rev-vdW-DF2 gives CuSnAl2S5 (P3m1, no. 156) (at 4 GPa) a density of states within about 0.2 eV of the Fermi level of 0.329 states/eV per atom.
r²SCAN predicts that WGe (P-6m2, no. 187) has an elastic Debye temperature of 381.1 K.
PBE gives NaFeAs (P4/nmm) (-1% biaxial strain in the (001) plane) a strain normal to the (001) plane of 0.959 %.
LDA predicts that GaAl2P3 (P3m1, no. 156) (-2.4% (0001) biaxial strain) has a static dielectric constant of 10.9.
PBEsol gives CoPdSi2 (P21, no. 4) (+1.5% [010] uniaxial strain) a lattice constant a of 4.569 Å, a lattice constant b of 4.681 Å, a lattice constant c of 4.575 Å, a density of 7.523 g/cm³, a mean distance to the nearest neighbour of 2.379 Å and a shortest distance from Si to its first shell of neighbours of 2.351 Å.
PBE predicts that Tm5Mn6Co13C6 (P6/mmm, no. 191) has a lattice constant a of 5.011 Å and a lattice constant c of 16.30 Å.
PBE predicts that BiRuFe2O6 (R3) has a lattice constant a of 5.346 Å, a lattice constant c of 14.37 Å, a density of 7.252 g/cm³ and a mean distance to the nearest neighbour of 1.996 Å.
SevenNet-l3i5 (machine-learned potential) predicts that Ga2AlN3 (P-3m1, no. 164) (at 3 GPa) has a volume of 9.2 Å³/atom.
PET-OMat-S (machine-learned potential) gives CoSn (Pm-3m, no. 221) a volume of 15.7 Å³/atom.
LDA gives rock-salt SnTe (Fm-3m) (remark: without LO-TO splitting) a highest zone-center phonon of 39 cm-1. In the lab, it shows a zone-centre TO phonon of 3.2 meV, or 25.8 cm⁻¹ (rock salt, 4 K).
PBE gives YCr5Fe7 (Imm2) a volume of 12.5 Å³/atom.
LAK gives zinc metasilicate (ZnSiO3) (C2/m, no. 12) (+3% [010] uniaxial strain) a calculated band gap of 3.47 eV.
AM05 predicts that ordered PtGe0.5Si0.5 (P4/mmm, no. 123) has a volume of 15.2 Å³/atom.
PBE+U predicts that MnB4O7 (Pmn21) has a lattice constant a of 10.74 Å, a lattice constant b of 4.413 Å and a lattice constant c of 4.219 Å.
PBEsol gives fcc aluminum (at 4 GPa) a calculated band gap of 0.00 eV. Experiment gives Al (Fm-3m) at ambient pressure a band gap of 0 eV (a metal, no gap).
PBEsol gives a nanosheet of ZrSnSe3Te (remark: without LO-TO splitting) a highest zone-center phonon of 247 cm-1.
LDA predicts that CrCoB2 (Pmn21, no. 31) (remark: doubtful: it includes the strain energy of another functional's geometry) has a formation energy of -0.50 eV/atom.
GLLB-SC predicts that a sheet of GeSe (+1.5% biaxial strain in its plane) has a calculated band gap of 1.71 eV.
mBJ predicts that Hf3SiO8 (Immm, no. 71) (-1.6% [010] uniaxial strain) has a calculated band gap of 4.68 eV.
PBE predicts that NbNBr (Cmmm, no. 65) has a formation energy of -0.59 eV/atom.
SevenNet-0 (machine-learned potential) gives palladium (Pd) (Fm-3m, no. 225) a volume of 15.5 Å³/atom. Experimentally, it has a volume of 14.75 Å³/atom (diffraction).
MACE-MPA-0 (machine-learned potential) gives Li6O2ClBr (P4/mmm, no. 123) (+2.4% [001] uniaxial strain) a volume of 12.6 Å³/atom.
LDA gives HfNbAlC (P-3m1) a formation energy of -0.68 eV/atom.
PBE gives Mo2CuNiAl8 (P4/mmm, no. 123) a density of states within about 0.4 eV of the Fermi level of 0.196 states/eV per atom.
PBE predicts that ordered In0.5Ga0.5N (I-42d, no. 122) has a density of 6.410 g/cm³, a mean distance to the nearest neighbour of 2.031 Å, a lattice constant a of 4.820 Å, a lattice constant c of 9.480 Å and a shortest distance from Ga to another atom of 1.981 Å.
PBEsol gives Al2Si2O7 (Fd-3m, no. 227) (at 6 GPa) a hole mass (harmonic mean over directions) of 1.401 m_e.
r²SCAN predicts that La4Rh3 (I-43d, no. 220) has a density of states within about 0.4 eV of the Fermi level of 0.549 states/eV per atom.
MACE-MPA-0+D3(BJ) (machine-learned potential) gives Na2ClBr (R-3m) (+1% biaxial strain in the (10-10) plane) an energy relative to the unstrained cell of 0.661 meV/atom and a mean in-plane stress, positive in tension of 0.437 GPa.
r²SCAN gives Sc4AlGaN6 (C2, no. 5) a calculated band gap of 1.14 eV.
rev-vdW-DF2 predicts that a nanosheet of BO2N (uniaxial strain of -1% in the sheet plane, transverse to the shortest primitive vector) has an energy relative to the unstrained cell of 0.727 meV/atom and a uniaxial stress, positive in tension of -1.429 N/m.
PBE0@PBE predicts that NaReS4 (I41/amd, no. 141) has a calculated smallest direct gap of 1.812 eV.
PET-MAD-S 1.6 (machine-learned potential) predicts that Ga3AlP3Sb (Pmm2, no. 25) has a formation energy of -0.45 eV/atom.